Simulation summary

Calculations on K2NiF4-type rubidium tetrafluorozincate with GGA-PBEsol yield an ε(0) of 7.6.

Calculations on ordered Rb0.8Cs0.2H (space group R-3m, no. 166) with r²SCAN yield an ε(0) of 7.8.

Calculations on La3NOS2 (space group C2/m, no. 12) with GGA-PBEsol yield an ε(0) of 18.3.

With r²SCAN, we obtain for CsNa2BiBr6 (space group R3) (-1.2% biaxial strain in the (0001) plane) an ε(0) of 8.1.

Calculations on zinc-blende GaN (space group F-43m) with r²SCAN yield an ε(0) of 10.0. Experiment gives it a static permittivity of 9.3 (zincblende).

With GGA-PBEsol, we obtain for ZnHfN2 (space group I-42d) (+2.4% biaxial strain in the (001) plane) an ε(0) of 12.2.

Calculations on InMgCsBr2Cl4 (space group C2, no. 5) with r²SCAN yield an ε(0) of 5.9.

With GGA-PBEsol, we obtain for Zn2CdMgTe4 (space group R3m, no. 160) (remark: doubtful) an ε(0) of 10.8.

Calculations on SnIn2CaO6 (space group R3, no. 146) with r²SCAN yield an ε(0) of 11.3.

Calculations on InTlRb2O4 (space group P2/m, no. 10) (+2% biaxial strain in the (010) plane) with GGA-PBEsol yield an ε(0) of 14.1.

With r²SCAN, we obtain for NaCaCdInBr6 (space group R3) an ε(0) of 11.3.

With GGA-PBEsol, we obtain for VTaCaO6 (space group Cm, no. 8) an ε(0) of 10.0.

Calculations on BaCaPt2O6 (space group Amm2) with GGA-PBEsol (remark: doubtful) yield an ε(0) of 15.1.

Calculations on yttrium indate (space group Pna2_1, no. 33) with GGA-PBEsol yield an ε(0) of 20.2. In the lab, YInO3 (P63cm) shows a static permittivity of 10 (295 K, impedance spectroscopy).

With r²SCAN, we obtain for OsSi4P4 (space group P1, no. 1) (-3% uniaxial strain along [010]) an ε(0) of 16.4.

Calculations on MgCdSSe (space group R3m, no. 160) (-0.75% biaxial strain in the (0001) plane) with r²SCAN yield an ε(0) of 7.8.

Calculations on ScLaLi2Te4 (space group P2/m, no. 10) with GGA-PBEsol (remark: doubtful) yield an ε(0) of 25.4.

With r²SCAN, we obtain for Be4MgS2Se3 (space group Imm2, no. 44) an ε(0) of 7.8.

Calculations on RbSc2Cl7 (space group Cmmm) with r²SCAN yield an ε(0) of 13.2.

Calculations on ZnCaSiTe4 (space group I-4, no. 82) with GGA-PBEsol yield an ε(0) of 12.6.

With GGA-PBEsol, we obtain for WTiK2N4 (space group I-4, no. 82) an ε(0) of 15.5.

With r²SCAN+D3(BJ), we obtain for AgCsO2 (space group C2/c, no. 15) (on the lattice of RbAgO2) an ε(0) of 6.2.

Calculations on LaK2RbCl6 (space group R3, no. 146) (+4.5% uniaxial strain along [0001], other dimensions held) with r²SCAN yield an ε(0) of 5.4.

Calculations on Al4S4TeSe (space group Imm2) with LDA yield an ε(0) of 8.1.

With r²SCAN, we obtain for Al3GaIn2N6 (space group P31m, no. 157) an ε(0) of 9.7.

With GGA-PBEsol, we obtain for LiHgBiF6 (space group P3) (+1% uniaxial strain along [0001], other dimensions held) an ε(0) of 34.0.

With r²SCAN+D3(BJ)-ATM, we obtain for BiNa7O6 (space group R3, no. 146) an ε(0) of 8.3.

Calculations on B6As3PSb2 (space group P1, no. 1) with GGA-PBEsol (remark: doubtful) yield an ε(0) of 10.9.

Calculations on BiCaSrI (space group R3m, no. 160) with GGA-PBEsol (remark: doubtful) yield an ε(0) of 14.5.

With r²SCAN, we obtain for Al2MgSe4 (space group Fd-3m, no. 227) an ε(0) of 11.0.

Calculations on Li2TaNbO4 (space group P-3m1) (2 + 2 superlattice) with GGA-PBEsol yield an ε(0) of 14.2.

Calculations on YLuO3 (space group P2_1/m, no. 11) with r²SCAN yield an ε(0) of 12.1.